{"formula": "Cl2Co", "case": "atomically thin sheet, under an in-plane biaxial strain of +1.2%", "xc": "DFT-PBE", "ionisation energy [eV]": 6.37}
{"formula": "trigonal Ag2AlAu", "sg": "P3m1, No. 156", "case": "2.5 GPa", "xc": "CHGNet 0.3.0 (machine-learned potential)", "volume per atom [A^3/atom]": 17.0}
{"formula": "hexagonal O4SiSn", "sg": "P-6m2, No. 187", "case": "using the TiSiO4 cell parameters", "xc": "hybrid DFT (HSE06)", "computed smallest valence-to-conduction band gap at the same k-point [eV]": 5.320}
{"formula": "Hf2TiGeO8", "sg": "P2", "xc": "DFT (r2SCAN)", "remark": "doubtful", "average electron effective mass [mₑ]": 1.27}
{"formula": "Cd3ZnS3Se", "sg": "Pm", "case": "+2.25% uniaxial strain along [010]", "xc": "DFT-PBEsol", "volume per atom [A^3/atom]": 24.3}
{"formula": "hexagonal Os", "sg": "P63/mmc, No. 194", "case": "5 GPa", "xc": "DFT (LDA)", "electronic DOS in a window of about ±0.2 eV centered on the Fermi energy [states/eV per atom]": 0.567, "mean Fermi speed [10⁵ m/s]": 8.316}
{"formula": "tetragonal GeO4Si", "sg": "I-4, No. 82", "xc": "MACE-MPA-0+D3(BJ) (machine-learned potential)", "Voigt–Reuss–Hill shear modulus [GPa]": 23.21, "Hill-averaged Young's modulus [GPa]": 53.83, "single-crystal elastic constant C11 [GPa]": 66.70, "single-crystal elastic constant C12 [GPa]": -17.98, "single-crystal elastic constant C13 [GPa]": 22.21, "single-crystal elastic constant C33 [GPa]": 69.42}
{"formula": "hexagonal S2TaTe2W", "sg": "P-6m2, No. 187", "xc": "r²SCAN+D3(BJ)", "volumetric mass density [g/cm^3]": 8.544, "average nearest-neighbor distance ⟨d_NN⟩ [Å]": 2.599, "lattice parameter a [Å]": 3.411, "c [Å]": 13.20, "average W-site bond length (6 nearest neighbors) [Å]": 2.708}
{"formula": "orthorhombic NiSi4W", "sg": "F222, No. 22", "xc": "PET-OMat-S (machine-learned potential)", "remark": "without LO-TO splitting", "highest Γ-point phonon frequency [cm⁻¹]": 416}
{"formula": "HfSnS2Se2", "sg": "P3m1", "case": "at 4 GPa", "xc": "GW (G0W0@PBE)", "computed smallest valence-to-conduction band gap at the same k-point [eV]": 1.870}
{"formula": "CaF2", "sg": "P4/mmm", "xc": "PBE+D4", "total energy relative to the CaF₂-type structure [meV/atom]": 261.3}
{"formula": "trigonal AsClTa", "sg": "P-3m1, No. 164", "xc": "DFT-PBE", "computed band gap [eV]": 0.00}
{"formula": "MgAl", "sg": "R-3m", "xc": "MACE-MPA-0 (machine-learned potential)", "Voigt–Reuss–Hill shear modulus [GPa]": 24.02, "Hill-averaged Young's modulus [GPa]": 62.82, "single-crystal elastic constant C11 [GPa]": 79.22, "single-crystal elastic constant C12 [GPa]": 38.94, "single-crystal elastic constant C13 [GPa]": 37.82, "single-crystal elastic constant C33 [GPa]": 105.6}
{"formula": "rhombohedral Li2O6WZr", "sg": "R3, No. 146", "xc": "DFT-PBE", "volumetric mass density [g/cm^3]": 5.816, "average nearest-neighbor distance ⟨d_NN⟩ [Å]": 1.962, "lattice parameter a [Å]": 5.214, "c [Å]": 14.01, "average Zr-site bond length (3 nearest neighbors) [Å]": 2.013}
{"formula": "hexagonal BiLiO2", "sg": "P-6m2, No. 187", "xc": "PBE+rVV10L", "hole conductivity effective mass (directional harmonic mean) [mₑ]": 0.240}
{"formula": "tetragonal AlCuO2", "sg": "I-42d, No. 122", "case": "(001) biaxial strain, ε_∥ = +2.4%, ε_⊥ = 0", "xc": "DFT-PBEsol", "average in-plane normal stress (+ tensile, − compressive) [GPa]": 6.641}
{"formula": "tetragonal MgO5Zn4", "sg": "I-4m2, No. 119", "xc": "rigid-ion Morse (force field)", "Voigt–Reuss–Hill shear modulus [GPa]": 36.24, "Hill-averaged Young's modulus [GPa]": 100.4, "single-crystal elastic constant C11 [GPa]": 216.3, "single-crystal elastic constant C12 [GPa]": 83.09, "single-crystal elastic constant C13 [GPa]": 135.4, "single-crystal elastic constant C33 [GPa]": 163.9}
{"formula": "hexagonal BP", "sg": "P63/mmc, No. 194", "xc": "MACE-MPA-0 (machine-learned potential)", "remark": "doubtful: it includes the strain energy of another functional's geometry", "ΔH_f [eV/atom]": -0.03, "experimental value": "BP (cubic, F-43m): formation enthalpy -27.6 kcal/mol (298 K)"}
{"formula": "AgAlSi2N4", "sg": "I-4", "xc": "PBE+D3(BJ)", "hole conductivity effective mass (directional harmonic mean) [mₑ]": 1.030}
{"formula": "Cu3O4", "sg": "I41/amd", "xc": "DFT (LDA)", "volume per atom [A^3/atom]": 9.8}
{"formula": "Cs2NaLuCl6 double perovskite", "sg": "Fm-3m", "xc": "DFT-PBE", "lowest ω_opt(Γ) (< 0 if imaginary) [cm⁻¹]": 20.97, "mean clamped-ion dielectric constant": 2.712, "polarization-averaged long-wavelength refractive index": 1.647, "extraordinary minus ordinary refractive index": 0.000}
{"formula": "tetragonal CoNi2Si6", "sg": "I4/mmm, No. 139", "xc": "GFN1-xTB (tight binding)", "volume per atom [A^3/atom]": 14.4}
{"formula": "orthorhombic Mn2O4Zn", "sg": "Imma, No. 74", "case": "(001)-plane biaxial strain: +1%", "xc": "MS2", "largest on-site spin moment [μ_B]": 4.199}
{"formula": "Sr2InTaO6", "sg": "C2/m", "case": "+2% biaxial strain in the (100) plane", "xc": "HSE06@PBE", "computed band gap [eV]": 5.40, "experimental value": "unstrained Sr2InTaO6 (P21/c): band gap 3.84 eV (powder, diffuse reflectance)"}
{"formula": "trigonal Si3Sn", "sg": "P3m1, No. 156", "xc": "PET-MAD-S 1.6 (machine-learned potential)", "Voigt–Reuss–Hill shear modulus [GPa]": 40.72, "Hill-averaged Young's modulus [GPa]": 102.7, "single-crystal elastic constant C11 [GPa]": 127.0, "single-crystal elastic constant C12 [GPa]": 47.47, "single-crystal elastic constant C13 [GPa]": 32.86, "single-crystal elastic constant C33 [GPa]": 165.8}
{"formula": "orthorhombic F3Fe2O", "sg": "Amm2, No. 38", "xc": "DFT-PBEsol", "remark": "doubtful", "net magnetic moment μ [Bohr magnetons per atom]": 1.50}
{"formula": "SrSnO3", "sg": "Imma", "xc": "DFT-PBEsol", "ε(0)": 19.1, "experimental value": "SrSnO3 (Pnma): static permittivity 12 (ceramic)"}
{"formula": "zinc-blende SiSn", "xc": "MACE-MPA-0 (machine-learned potential)", "total energy with respect to the P-3m1 structure [meV/atom]": -6.32}
{"formula": "MoTe2", "case": "atomically thin sheet, +1.5% in-plane uniaxial strain perpendicular to the shortest lattice vector, other dimensions fixed", "xc": "DFT-PBE", "remark": "doubtful", "electronic DOS in a window of about ±0.2 eV centered on the Fermi energy [states/eV per atom]": 0.242}
{"formula": "CuAu-ordered InGaSb2", "sg": "P-4m2", "case": "+1% biaxial strain in the (001) plane", "xc": "DFT-PBEsol", "lattice parameter a [Å]": 4.508, "c [Å]": 6.270, "volumetric mass density [g/cm^3]": 5.580, "average nearest-neighbor distance ⟨d_NN⟩ [Å]": 2.716, "shortest Sb–neighbor distance in the first coordination shell [Å]": 2.686, "longest Sb–neighbour distance in the first coordination sphere [Å]": 2.808}
{"formula": "trigonal Pb2Si2Sr", "sg": "P-3m1, No. 164", "case": "using the SrAl2Si2 cell parameters", "xc": "DFT-PBEsol", "remark": "doubtful", "ħω_p,ab [eV]": 3.929, "ħω_p,c [eV]": 6.396, "ρ × λ parallel to the c axis [10⁻¹⁶ Ω m²]": 9.364}
{"formula": "hexagonal Mo5N7W2", "sg": "P-6m2, No. 187", "case": "(0001)-plane biaxial strain: -0.75%", "xc": "DFT-PBE", "volume per atom [A^3/atom]": 10.2}